Formula  Space group  Case  Functional  Remark  Volume per atom [Å3/atom]  expt.
MnPtSb  P42/mmc  -  r2SCAN meta-GGA  -  20.5  MnPtSb (F-43m): volume = 19.96 Å³/atom (diffraction)
CuZnBiS4  I-4  at 0.5 GPa  CHGNet 0.3.0 (machine-learned potential)  -  23.1  -
IrNi3GeSi3  Pm  +1.5% biaxial strain in the (001) plane  DFT (PBEsol)  -  13.0  -
ScCo4Si  P-6m2  -2.4% (0001) biaxial strain  PET-OMat-S (machine-learned potential)  -  12.5  -
ordered Ta0.5Nb0.5Se4  P422  +2.4% (001) biaxial strain  DFT (PBEsol)  -  23.1  -
Co3Ni3Cu2  Pmm2  +2% biaxial strain in the (100) plane  EAM (force field)  -  11.5  -
D022 TaAl3  I4/mmm  -  rev-vdW-DF2  -  15.8  volume = 15.75 Å³/atom (293 K, diffraction)
Y2HfTiO7  Cm  -1% (010) biaxial strain  SevenNet-l3i5+D3(BJ) (machine-learned potential)  -  15.5  -
Hf2TiGeSi4  Pm  +2.4% uniaxial strain parallel to [010]  PET-OMat-S (machine-learned potential)  -  17.0  -
TiWO5  Pm  -  PET-OMat-S (machine-learned potential)  -  12.4  -
MgO  Pm-3n  -3% (001) biaxial strain  DFT (PBE)  -  14.2  unstrained MgO (Fm-3m): volume = 9.34 Å³/atom (296 K, diffraction)
Pb3Cd3S2Se4  P4mm  -1.6% (110) biaxial strain  r2SCAN meta-GGA  -  25.0  -
CrTeO6  P4/mbm  -  PET-OMat-S (machine-learned potential)  -  13.1  -
Ti2Nb2CN3  Pmmm  -1% uniaxial strain along [010]  PET-OMAD-S (machine-learned potential)  -  10.1  -
Ir3Ni5Ge2Si6  Pm  -  PET-OMat-S (machine-learned potential)  -  13.6  -
BaMgSe2  R-3m  at 6 GPa  PBE+D4  -  24.8  -
InGa3As2Sb2  Amm2  +1.5% (010) biaxial strain  DFT (PBE)  -  29.0  -
Sc2AlInN4  Pmm2  -2.4% biaxial strain in the (001) plane  DFT (PBEsol)  -  10.5  -
AuCl  P42/ncm  -  MACE-MPA-0+D3(BJ) (machine-learned potential)  -  25.5  -
pyrochroite H2MnO2  P-3m1  -  rev-vdW-DF2  not the ground state  8.8  volume = 8.20 Å³/atom (300 K, diffraction)
In  I4/mmm  -  PET-OMAD-S (machine-learned potential)  -  25.8  volume = 26.14 Å³/atom (diffraction)
Fe2Ni  Cmcm  -  DFT (PBE)  -  11.5  -
Pb2OTe  P-4m2  -  DFT-LDA  -  24.7  -
ordered Ti0.5Zr0.5O2  P-4m2  P = 3 GPa  DFT (PBEsol)  -  10.2  -